Simulation summary

| Crystal | Symmetry | Method | V/N [Å3/atom] | experiment |
|---|---|---|---|---|
| anatase titania | I41/amd, no. 141 | AM05 | 11 | volume 11.36 Å³/atom (diffraction) |